Simulation summary

When AlB2-type ScB2 is calculated with RPBE, the a-axis lattice constant is 3.1622 Å and the length of lattice vector c is 3.5526 Å. As measured, it has a = 3.146, c = 3.517 Å (AlB2 type). When SrSnO3 perovskite ((001) film, 0% biaxial epitaxial strain, Pnma, a_pc ≤ b_pc) is calculated with r2SCAN+rVV10 (remark: not checked against measurements), the cell parameter a is 4.037 Å, the unit cell parameter b is 4.037 Å, the length of lattice vector c is 4.038 Å, the cell volume per formula unit is 65.83 Å3, the average cation–anion–cation bond angle between linked octahedra is 158.0 degrees and the maximum angular distortion of the unit cell from 90° is 0.1 degrees. When ScAu2 [I4/mmm] is calculated with GGA-PBEsol, the a-axis lattice constant is 3.510 Å and the length of lattice vector c is 8.688 Å. Experimentally, it has a = 3.508, c = 8.725 Å (MoSi2 type). We ran r2SCAN+rVV10 on the 180° DW on (10-10) in wurtzite-type Al0.833Lu0.167N (IDB* boundary (zigzag), random-alloy model with 216 sites, one configuration only) and found that its a-axis lattice constant of the single-domain state is 3.206 Å and its single-domain lattice constant c is 5.055 Å. When ZrO2 (Pca2₁) doped with Ge at 6.25% of the cation sublattice ((111) film, in-plane biaxial strain -1%, a single quasi-random Zr30Ge2O64 configuration) is calculated with r²SCAN (remark: not checked against measurements), the unit-cell parameter a is 5.306 Å, the b-axis lattice parameter is 5.028 Å and the unit-cell dimension along the c axis is 5.062 Å. We ran DFT-LDA on SrTiO3 perovskite ((111) film clamped to the lattice of BaSnO3, space group Cc, pseudocubic axes a ≤ b ≤ c) (remark: not checked against measurements) and found that its cell parameter a is 3.973 Å, its unit cell parameter b is 3.981 Å, its length of lattice vector c is 3.981 Å, its cell volume per formula unit is 62.69 Å3, its average cation–anion–cation bond angle between linked octahedra is 166.5 degrees and its maximum angular distortion of the unit cell from 90° is 3.2 degrees. When wz-Al0.67Sc0.33N with a cation-site B concentration of 16.7% ((0001) film, in-plane biaxial strain +2%, a single quasi-random Al24Sc16B8N48 configuration) is calculated with r²SCAN (remark: not checked against measurements), the unit-cell parameter a is 3.285 Å and the unit-cell dimension along the c axis is 4.772 Å. When GaN with 16.7% cation-site Gd doping in the layered-hexagonal (h-BN-type) phase, layers held planar (lattice-matched in plane to wurtzite (0001), biaxially strained by 0%, one SQS supercell (Ga40Gd8N48)) is calculated with r²SCAN (remark: not checked against measurements), the unit-cell parameter a is 3.298 Å and the unit-cell dimension along the c axis is 5.291 Å. We ran HSE on wurtzite-structure GaN containing 8.33 at.% calcium and 8.33 at.% silicon relative to total cations (0 GPa, Ga40Ca4Si4N48 quasirandom supercell, single configuration) (remark: not checked against measurements) and found that its unit-cell parameter a is 3.209 Å and its unit-cell dimension along the c axis is 5.214 Å. We ran GGA-PBEsol on layered hexagonal (held flat) AlN with B on 16.7% of the cation sites (clamped to the wurtzite phase's (0001) plane at +1% biaxial strain, one quasi-random Al40B8N48 cell) (remark: not checked against measurements) and found that its unit-cell parameter a is 3.055 Å and its unit-cell dimension along the c axis is 4.661 Å. We ran DFT-LDA on Hf0.5Zr0.5O2 (polar orthorhombic, No. 29) doped with Lu and Ta on 6.25% and 6.25% of the cation sites respectively (0 GPa, Hf14Zr14Lu2Ta2O64 quasirandom supercell, single configuration) (remark: not checked against measurements) and found that its unit-cell parameter a is 5.197 Å, its b-axis lattice parameter is 4.998 Å and its unit-cell dimension along the c axis is 5.017 Å. We ran GGA-PBEsol on layered hexagonal (held flat) ZnO with Mg on 50% of the cation sites (clamped to the wurtzite phase's (0001) plane at -1% biaxial strain, one quasi-random Zn24Mg24O48 cell) (remark: not checked against measurements) and found that its unit-cell parameter a is 3.222 Å and its unit-cell dimension along the c axis is 4.709 Å. We ran r2SCAN+rVV10 on ZrO2 (Pca2₁) doped with Ce at 12.5% of the cation sublattice ((001) film, in-plane biaxial strain 0%, a single quasi-random Zr28Ce4O64 configuration) (remark: not checked against measurements) and found that its unit-cell parameter a is 5.307 Å, its b-axis lattice parameter is 5.112 Å and its unit-cell dimension along the c axis is 5.141 Å. When layered hexagonal (held flat) Al0.75Sc0.25N with Mg on 6.25% of the cation sites and compensating vacancies on 2.08% of the N sites (stress-free, one quasi-random Al33Sc12Mg3N47 cell) is calculated with r2SCAN+rVV10 (remark: not checked against measurements), the unit-cell parameter a is 3.416 Å and the unit-cell dimension along the c axis is 4.255 Å. We ran r2SCAN+rVV10 on Zn-Ta co-doped h-BN-like AlN (25% Zn, 12.5% Ta of cation sites), constrained to be planar (0 GPa, Al30Zn12Ta6N48 quasirandom supercell, single configuration) (remark: not checked against measurements) and found that its unit-cell parameter a is 3.355 Å and its unit-cell dimension along the c axis is 4.343 Å. We ran r2SCAN+rVV10 on w-AlN with 6.25% O on the anion sublattice and 2.08% compensating vacancies on the cation sublattice (Al47N45O3 cell, film with (0001) orientation at +3% equibiaxial strain) (remark: not checked against measurements) and found that its unit-cell parameter a is 3.197 Å and its unit-cell dimension along the c axis is 4.866 Å. When HfO2 (Pca2₁) doped with Ce at 3.12% of the cation sublattice (0 GPa, Hf31CeO64 quasirandom supercell, single configuration) is calculated with HSE (remark: not checked against measurements), the unit-cell parameter a is 5.255 Å, the b-axis lattice parameter is 5.047 Å and the unit-cell dimension along the c axis is 5.075 Å. We ran GGA-PBEsol on Ga0.75Sc0.25N with 4.17% cation-site B doping in the layered-hexagonal (h-BN-type) phase, layers held planar (0 GPa, Ga34Sc12B2N48 quasirandom supercell, single configuration) (remark: not checked against measurements) and found that its unit-cell parameter a is 3.366 Å and its unit-cell dimension along the c axis is 4.670 Å. When Y-substituted Al0.83Sc0.17N in the rocksalt structure (Y cation-site fraction 12.5%) (0 GPa, Al34Sc8Y6N48 quasirandom supercell, single configuration) is calculated with GGA-PBEsol (remark: not checked against measurements), the unit-cell parameter a is 4.266 Å. When wurtzite AlN with Sc on 33.3% of the cation sites ((0001) film at -2% biaxial strain, one quasi-random Al32Sc16N48 cell) is calculated with r2SCAN+rVV10 (remark: not checked against measurements), the unit-cell parameter a is 3.196 Å and the unit-cell dimension along the c axis is 5.115 Å. When GaN with 8.33% cation-site Gd doping in the layered-hexagonal (h-BN-type) phase, layers held planar (lattice-matched in plane to wurtzite (0001), biaxially strained by -3%, one SQS supercell (Ga44Gd4N48)) is calculated with r2SCAN+rVV10 (remark: not checked against measurements), the unit-cell parameter a is 3.138 Å and the unit-cell dimension along the c axis is 6.041 Å. We ran r2SCAN+rVV10 on rock salt GaN with Mg on 12.5% of the cation sites and Hf on 12.5% of the cation sites (stress-free, one quasi-random Ga36Mg6Hf6N48 cell) (remark: not checked against measurements) and found that its unit-cell parameter a is 4.280 Å. When a rutile cell of 8 TiO2 formula units in which tin replaces 1 of the titanium atoms ((110) film at +2% biaxial strain, space group Cm, the ideal rutile cell's axes a ≤ b) is calculated with r2SCAN+rVV10 (remark: not checked against measurements), the cell parameter a is 4.632 Å, the unit cell parameter b is 4.632 Å, the length of lattice vector c is 3.042 Å, the cell volume per formula unit is 32.62 Å3 and the maximum angular distortion of the unit cell from 90° is 1.9 degrees. We ran r²SCAN on LuPd2Sn [Fm-3m] and found that its a-axis lattice constant is 6.666 Å. As measured, LuPd2Sn (Fm-3m) has a = 6.64 Å (polycrystal, powder X-ray diffraction). We ran r2SCAN+rVV10 on wz-Al0.75Sc0.25N with a cation-site La concentration of 4.17% (0 GPa, Al34Sc12La2N48 quasirandom supercell, single configuration) (remark: not checked against measurements) and found that its unit-cell parameter a is 3.252 Å and its unit-cell dimension along the c axis is 5.063 Å. When layered hexagonal (held flat) AlN with Ga on 50% of the cation sites (stress-free, one quasi-random Al24Ga24N48 cell) is calculated with r²SCAN, the unit-cell parameter a is 3.297 Å and the unit-cell dimension along the c axis is 4.435 Å. When w-Al0.75Sc0.25N:(Ti,C) with Ti substituting 8.33% of cations and C substituting 8.33% of anions (0 GPa, Al32Sc12Ti4C4N44 quasirandom supercell, single configuration) is calculated with DFT-LDA (remark: not checked against measurements), the unit-cell parameter a is 3.246 Å and the unit-cell dimension along the c axis is 4.881 Å. When W [Im-3m] (with an isotropic external pressure maintained at 4 GPa) is calculated with RPBE, the a-axis lattice constant is 3.182 Å. In experiments on W (Im-3m) at ambient pressure, a = 3.165 Å (powder, X-ray diffraction standard value). When face-centered cubic Pb is calculated with r²SCAN, the a-axis lattice constant is 4.994 Å. Measurements on it find a = 4.94 Å. We ran HSE on the ferroelectric orthorhombic phase of ZrO2 with 12.5% Si on cation sites, the dopants filling neighbouring cation layers perpendicular to [100] one after another (σ = 0, Zr28Si4O64 supercell) (remark: not checked against measurements) and found that its unit-cell parameter a is 5.205 Å, its b-axis lattice parameter is 5.012 Å and its unit-cell dimension along the c axis is 5.058 Å. When Hf0.5Zr0.5O2:Sb (Pca2₁, 12.5% cation-site substitution, 3.12% of O sites vacant for charge balance) (0 GPa, Hf14Zr14Sb4O62 quasirandom supercell, single configuration) is calculated with r2SCAN+rVV10 (remark: not checked against measurements), the unit-cell parameter a is 5.321 Å, the b-axis lattice parameter is 5.071 Å and the unit-cell dimension along the c axis is 5.094 Å. We ran r²SCAN on RuAl [Pm-3m] and found that its a-axis lattice constant is 2.981 Å. Experimentally, it has a = 2.992 Å (quoted from Fleischer et al.).